According to PET-MAD-S 1.6+D3(BJ) (machine-learned potential), the point defect Te_{Sb} (site 3 of 5) in Ga₃Al₃AsSb₅ (No. 1) (1/10 substitution) has a substitution energy of -0.28 eV.
In the lab, GaSb (zinc blende, F-43m) shows an electron affinity of 4.06 eV. According to DFT (PBEsol), a (11-20)-oriented surface of wurtzite GaSb (No. 186) (12.9 Å thick) has a CBM depth below vacuum of 3.96 eV.
According to DFT (PBEsol), a (11-20)-oriented surface of Co₂Al (No. 164) (4.0 Å thick) has a density of electronic states g(E) within roughly 0.2 eV on either side of the Fermi level of 1.334 states/eV per atom, a spin polarisation near the Fermi level of -47.84 % and a largest local spin magnetic moment μ_spin of 1.429 Bohr magnetons.
According to DFT (PBEsol), a (010)-oriented surface of ordered W₀.₅Mo₀.₅ (No. 65) (9.0 Å thick) has an E_vac − E_F of 4.84 eV.
According to DFT (PBEsol), a (11-20)-oriented surface of CoPd (No. 166) (7.9 Å thick) has a net magnetization of 1.10 μB/atom.
At the LAK level, the point defect Bi_{Sn} in ordered Ge₀.₈₇₅Sn₀.₁₂₅ (No. 156) (1/4 substitution) (remark: doubtful: it includes the strain energy of another functional's geometry) shows a substitution energy of 0.90 eV.
According to r²SCAN+rVV10, LuSc3Au4Sn4 (P-43m) has a V/N of 22.6 Å³ per atom.
At the PBE+D3(BJ) level, the point defect Br_{S} in HfTiS₂Se₂ (No. 164) (12.5% Br-doped) shows a density of electronic states g(E) within roughly 0.4 eV on either side of the Fermi level of 0.329 states/eV per atom.
At the DFT (PBEsol) level, the point defect C_{O} (next to 1 Li and 2 Os) in LiOs₂AgO₆ (No. 155) (1/24 substitution) shows a lattice parameter along the a axis of 5.299 angstrom, a c of 13.19 angstrom, a mean dopant–neighbour distance over the 3 closest atoms of 2.068 angstrom and a relative variation of the volume per atom of 0.896 %.
At the DFT (PBEsol) level, the point defect Ga_{Pt} in PtHgSn (No. 216) (1/8 substitution) shows a lattice parameter along the a axis of 6.415 angstrom, a mean dopant–neighbour distance over the 8 closest atoms of 2.820 angstrom and a relative variation of the volume per atom of 0.935 %.
At the DFT (PBEsol) level, a (110)-oriented surface of sphalerite (ZnS) (5.7 Å thick) shows an E_surf of 0.57 J/m^2.
According to DFT (r2SCAN), an atomically thin sheet of Hf₄S₄Te₃Se (remark: doubtful: it includes the strain energy of another functional's geometry) has an alloy formation energy referenced to the corresponding HfSTe and HfSSe sheets of 2.302 meV/atom.
At the DFT (r2SCAN) level, ordered CuBr₀.₅Cl₀.₅ (No. 115) shows a V/N of 20.9 Å³ per atom.
At the SevenNet-l3i5 (machine-learned potential) level, Hf₂CoNi₃Si₄ (No. 21) shows an E_f of -0.77 eV/atom.
According to DFT (PBE), a (100)-oriented surface of ordered NbAs₀.₅P₀.₅ (No. 44) (5.0 Å thick) has a density of electronic states g(E) within roughly 0.2 eV on either side of the Fermi level of 0.798 states/eV per atom.
According to PBE+D3(BJ), a sheet of BiSbTe3 (R3m) (2 layers) has a calculated band gap E_g of 0.45 eV.
At the DFT (r2SCAN) level, the point defect V_{As}⁰ (next to 6 Ag and 3 Ca) in CaAgAs (No. 157) (supercell size: 27 atoms) shows a calculated ε(lowest unoccupied) − ε(highest occupied) of 0.000 eV.
According to DFT (PBE), an atomically thin sheet of BC₈ (widely separated impurity pair) has a lattice parameter along the a axis of 7.543 angstrom, a thickness between the outermost atoms of 0.000 angstrom and a shortest B···B pair distance d_min of 3.845 angstrom.
According to DFT (PBEsol), the point defect Oᵢ⁰ in CrB-type CaSi (supercell size: 32 atoms) has a maximum host-atom displacement of 0.196 angstrom.
When GaAlO3 (alloy, R-3c) is measured, the band gap is 6.45 eV (film, XPS energy-loss onset). At the r²SCAN+rVV10 level, the point defect V_{Ga}⁰ in GaAlO₃ (No. 161) (supercell size: 40 atoms) shows a calculated largest energy gap near the Fermi level of 4.119 eV and a calculated ε(lowest unoccupied) − ε(highest occupied) of 0.019 eV.
According to DFT (PBE), LuAl₃O₆ (No. 148) has a mass per unit volume of 5.900 g/cc, a mean nearest-neighbor separation of 1.919 angstrom, a lattice parameter along the a axis of 5.016 angstrom, a c of 27.27 angstrom and an average distance from Lu to its 6 nearest neighbors of 2.178 angstrom.
At the DFT (PBEsol) level, a (11-20)-oriented surface of W₂CO (No. 156) (5.9 Å thick) shows a calculated band gap E_g of 0.00 eV.
At the DFT (PBE) level, a (111)-oriented surface of Pd (6.8 Å thick) shows a mean nearest-neighbor separation of 2.790 angstrom, a slab thickness between the outermost nuclei of 4.567 angstrom and a shortest interatomic distance d_min of 2.790 angstrom.
At the DFT (r2SCAN) level, an atomically thin sheet of Cr₂SbBr₂I (No. 25) (layer count 2) shows a net magnetization of 1.12 μB/atom.
According to DFT (PBE), a thin film exposing the (001) face of NiSi (thickness ~11 Å, Pd replacing the outermost Ni atoms) has an E_vac − E_F of 4.52 eV.
According to PBE+D3(BJ), Bi2SO5 (Aem2) has an E_f of -1.32 eV/atom.
According to PBE+D3(BJ), the point defect Bi_{Te} (site 5 of 5) in CuSb₂GaTe₅ (No. 156) (1/20 substitution) has a density of electronic states g(E) within roughly 0.4 eV on either side of the Fermi level of 0.380 states/eV per atom.
According to DFT (LDA), InAl₃AsSb₃ (No. 160) has an E_f of -0.20 eV/atom.
According to DFT (PBEsol), the (11-20) surface of NbVCO (R3m) (6.1 Å film) has an E_vac − E_F of 3.71 eV.
At the vdW-DF level, the point defect Si_{C} (site 1 of 2) in HfMoC (No. 157) (1/9 substitution) shows a density of electronic states g(E) within roughly 0.4 eV on either side of the Fermi level of 0.578 states/eV per atom.
According to PBEsol+D3(BJ), an atomically thin sheet of CuI (No. 156) (layer count 2) has a direction-averaged hole mass m_h (harmonic mean) of 0.498 mₑ.
According to DFT (r2SCAN), FeSi-type RuSi (No. 198) has a V/N of 13.0 Å³ per atom.